At the r²SCAN+rVV10 level, C₁₄H₁₀ (No. 4) (pressure: 3 GPa) (remark: doubtful) shows an electron effective mass of 2.17 electron masses. According to DFT-PBEsol, Fe2CoNiB4 (Amm2) (+0.5% biaxial strain in the (010) plane) has a longest distance from B to its first shell of neighbours of 2.144 Å and a strain normal to the (010) plane of -0.589 %. According to rev-vdW-DF2, sulfur(VI) oxide (No. 14) (shear strain of +2.25% between the [001] and [010] directions) has an onset of strong absorption (10 per μm) of 6.039 eV, a reflectance at 589 nm of 7.927 %, a refractive index at 589 nm of 1.784, an extinction coefficient at 589 nm of 0.000, a refractive index at 193 nm of 2.452 and an extinction coefficient at 193 nm of 0.266. At the DFT-r2SCAN level, H₈Mn₃P₂O₁₂ (No. 14) (remark: not the ground state) shows a volume of 9.3 Å³ per atom. According to rev-vdW-DF2, Hf4O4TeS3 (Amm2) has a formation energy of -2.58 eV per atom. At the DFT-r2SCAN level, the Pt-In compound Pt₂In (No. 194) shows a volume of 16.9 Å³ per atom. At the MACE-MPA-0 (machine-learned potential) level, IrLaSbO₆ (No. 163) shows a transverse speed of sound in a polycrystal of 2.488 km/s and an elastic Debye temperature of 343.9 K. According to DFT-PBEsol, WIr3Co2 (C2/m) (-0.75% uniaxial strain along [001]) has a volume of 13.2 Å³ per atom. At the PET-MAD-S 1.6 (machine-learned potential) level, ordered Sc₀.₂₅Al₀.₇₅N (No. 38) (Amm2-type ordering) shows a volume of 11.4 Å³ per atom. According to DFT-r2SCAN, Cd2Zr3O8 (C2/m) (+1.5% biaxial strain in the (010) plane) has an electron effective mass of 0.49 electron masses. At the DFT-PBEsol level, alpha-silver gallate (No. 166) (+0.8% uniaxial strain parallel to [0001]) shows a volume of 12.0 Å³ per atom. Experimentally, unstrained AgGaO2 (Pna21) has a volume of 13.59 Å³/atom (293 K, diffraction). At the WC level, Fe3Zn (I4/mmm) (remark: doubtful: it includes the strain energy of another functional's geometry) shows an energy relative to the Fm-3m structure of -17.87 meV/atom. According to DFT-r2SCAN, the Lu-Ni-Ga-Al compound LuNi₄Ga₂Al (No. 166) has a formation energy of -0.51 eV per atom. At the DFT-r2SCAN level, Zr₄Fe₇Ge₆ (zirconium iron germanide) (No. 229) (+4.5% (001) biaxial strain, out-of-plane dimension fixed) shows a magnetic moment of 1.06 μB per atom. According to PET-OMat-S (machine-learned potential), K2TlBr3 (Immm) has a shear modulus (Hill average) of 7.21 GPa, a Young's modulus (Hill average) of 18.49 GPa, a Poisson's ratio (Hill average) of 0.282, a longitudinal speed of sound in a polycrystal of 2.505 km/s, a transverse speed of sound in a polycrystal of 1.379 km/s and an elastic Debye temperature of 135.9 K. According to DFT-r2SCAN, KYbBr3 (Pm-3m) (-0.75% biaxial strain in the (111) plane) (remark: doubtful) has a hole mass (harmonic mean over directions) of 1.345 m_e. According to DFT-HSE06, PbZn₂O₃ (lead zinc oxide) (No. 71) (pressure: 2.5 GPa) has a longest distance from Zn to its first shell of neighbours of 2.123 Å and a change in volume of -1.772 %. At the vdW-DF2 level, Sc3ZnC (Cmcm) shows a density of states within about 0.2 eV of the Fermi level of 1.189 states/eV per atom. According to DFT-PBEsol, BaV₂PbO₆ (barium vanadium lead oxide) (No. 123) (remark: doubtful) has a formation energy of -2.42 eV per atom. At the DFT-PBEsol level, NaAgC2 (P42/mmc) shows an electron effective mass of 0.27 electron masses. According to DFT-HSE06, V₃Se (vanadium selenide) (No. 121) (with the lattice vectors of V₃S) has a density of states within about 0.4 eV of the Fermi level of 0.527 states/eV per atom. According to LDA+SOC, the Zr-W-Al compound Zr₂WAl (No. 123) has a density of states within about 0.2 eV of the Fermi level of 0.610 states/eV per atom and a mean Fermi velocity of 3.992 10⁵ m/s. According to DFT-PBEsol, the Yb-Pd compound YbPd₂ (No. 227) has a lowest optical phonon at the zone centre (negative if imaginary) of 56.58 cm⁻¹. According to DFT-r2SCAN, permingeatite (Cu₃SbSe₄) (+1% uniaxial strain parallel to [001]) has a mean transverse strain of -0.382 %.